At the evGW0@r2SCAN level, CsCdAs (space group P4/nmm) shows a calculated minimum direct band gap of 0.903 eV.
According to GGA-PBEsol, Al$_2$O$_3$ (space group R3m) (biaxially strained by -1.2% in the (10$\bar{1}$0) plane) has a strain energy per atom of 2.984 meV/atom and a mean in-plane stress σ$_∥$ (positive = tensile) of -4.343 GPa.
According to OFR2, Sn2GeSi5 (space group P3m1) (+1.6% biaxial strain in the (0001) plane, other dimensions held) has a DOS near E$_F$ (about ±0.2 eV) of 0.059 states/eV per atom, a strain energy per atom of 5.659 meV/atom and a mean in-plane stress σ$_∥$ (positive = tensile) of 2.643 GPa.
According to PET-MAD-S 1.6+D3(BJ) (machine-learned potential), HfRuI6 (space group P-31m) (+0.75% biaxial strain in the (0001) plane) has a lowest zone-center optical phonon frequency (negative if imaginary) of 13.01 cm^-1.
At the r²SCAN level, ZnIn$_4$As$_4$S (space group R3m) shows a calculated minimum direct band gap of 0.202 eV.
According to HSE, AlB2-type VB$_2$ (under uniaxial strain of +3% in the [0001] direction, other dimensions fixed) (remark: without LO-TO splitting) has a highest Γ-point phonon frequency of 947 cm^-1.
At the HSE12s level, Heusler YCu$_2$In shows a DOS near E$_F$ (about ±0.2 eV) of 0.275 states/eV per atom and a mean carrier speed at the Fermi energy of 8.017 10⁵ m/s.
According to vdW-DF-C09, ordered Hf$_{0.5}$Zr$_{0.5}$O$_2$ (space group I$\bar{4}$m2) (biaxially strained by +1.5% in the (001) plane) has a cell volume per atom of 14 A^3/atom.
At the GGA-PBEsol level, ordered In$_{0.5}$Ga$_{0.25}$Al$_{0.25}$Sb (space group Cm) shows a G$_{VRH}$ of 23.59 GPa, a modulus of elasticity (Hill average) of 60.52 GPa, a Poisson's ratio from the Hill-averaged bulk and shear moduli of 0.283, a Vickers hardness (empirical model) of 3.563 GPa, a longitudinal wave velocity of the polycrystalline aggregate of 3.823 km/s and a S-wave velocity of the polycrystalline material of 2.105 km/s.
At the GFN1-xTB (tight binding) level, SnBi$_2$Se$_2$Te$_2$ (space group R3m) (biaxially strained by -0.8% in the (0001) plane) shows a lowest zone-center optical phonon frequency (negative if imaginary) of 31.00 cm^-1.
At the DFT-LDA level, beta-cristobalite SiO$_2$ (space group I$\bar{4}$2d) (biaxially strained by +1.6% in the (001) plane) shows a strain energy per atom of 0.773 meV/atom and a mean in-plane stress σ$_∥$ (positive = tensile) of 0.577 GPa.
At the PBEsol+DMFT level, ScCo$_3$B$_2$ (space group P6/mmm) (uniaxial strain ∥ [11$\bar{2}$0]: +1%) shows a long-time d-shell moment in the paramagnet (maximum over sites) of 0.133 Bohr magnetons, a max. instantaneous d moment of 1.410 Bohr magnetons and a QP mass enhancement of 1.299.
At the DFT-LDA level, PdF$_4$ (space group Fdd2) shows a calculated minimum direct band gap of 0.848 eV.
At the r²SCAN level, BaSr3Ni4Si4 (space group I4mm) (at 1 GPa) shows a unit cell dimension a of 5.663 Å, a cell length c of 17.66 Å, a crystal density of 4.381 g/cm³, an average nearest-neighbour interatomic distance of 2.586 Å, a shortest Ba nearest-neighbour distance of 3.320 Å and a distance from Ba to its farthest first-shell neighbor of 4.010 Å.
In experiments on SrTa2O6 (Pnma), the volume is 13.12 Å³/atom (diffraction). According to r2SCANh, SrTa$_2$O$_6$ (space group P4/mmm) has a cell volume per atom of 14 A^3/atom.
At the r²SCAN level, Ca$_2$ZnO$_2$Br$_2$ (space group C2/m) shows a lowest zone-center optical phonon frequency (negative if imaginary) of 61.98 cm^-1, a relative permittivity ε$_r$ (electronic contribution, averaged over directions) of 3.682 and a long-wavelength index of refraction (isotropic average) of 1.919.
According to PET-OMat-S (machine-learned potential), Ag$_2$CoAl$_3$ (space group P4/mmm) has a lowest zone-center optical phonon frequency (negative if imaginary) of 54.43 cm^-1.
At the GGA-PBEsol level, ordered LaIn$_{0.5}$Al$_{0.5}$ (space group Fm$\bar{3}$m) (remark: without LO-TO splitting) shows a highest Γ-point phonon frequency of 197 cm^-1.
According to GGA-PBEsol, LaY$_3$Se$_4$ (space group Pm$\bar{3}$m) has a formation energy of -1.9 eV atom⁻¹.
At the r²SCAN level, K$_4$SnPbSe$_2$Te$_2$ (space group Pm) shows a static dielectric constant κ of 10.
According to r²SCAN, ZnInNO (space group Pmc2$_1$) has an average κ$_L$ at 300 K of 16.29 W m-1 K-1 and a directionally averaged lattice thermal conductivity at 300 K without isotope scattering of 16.57 W m-1 K-1.
According to rVV10, alpha-As2Te3 (space group C2/m) (+2% biaxial strain in the (001) plane, other dimensions held) has a strain energy per atom of 5.327 meV/atom and a mean in-plane stress σ$_∥$ (positive = tensile) of 1.325 GPa.
At the r²SCAN level, Al2AsP (space group C222) shows a crystal density of 3.062 g/cm³, an average nearest-neighbour interatomic distance of 2.397 Å, a unit cell dimension a of 5.578 Å, a unit-cell edge length b of 16.72 Å, a cell length c of 5.577 Å and an avg. NN distance at the P site (4 neighbors) of 2.382 Å.
In the lab, Ga2O3 (C2/m) shows a shear modulus of 79.9 GPa (single crystal, resonant ultrasound spectroscopy). In the lab, Ga2O3 (R-3c) shows a Young's modulus of 283.4 GPa (film, (0001) face, nanoindentation). According to r²SCAN, α-Ga$_2$O$_3$ (space group R$\bar{3}$c) has a G$_{VRH}$ of 101.7 GPa, a modulus of elasticity (Hill average) of 266.5 GPa, an elastic tensor component C$_{11}$ of 403.3 GPa, an elastic tensor component C$_{12}$ of 190.3 GPa, an elastic tensor component C$_{13}$ of 135.5 GPa and an elastic tensor component C$_{33}$ of 379.2 GPa.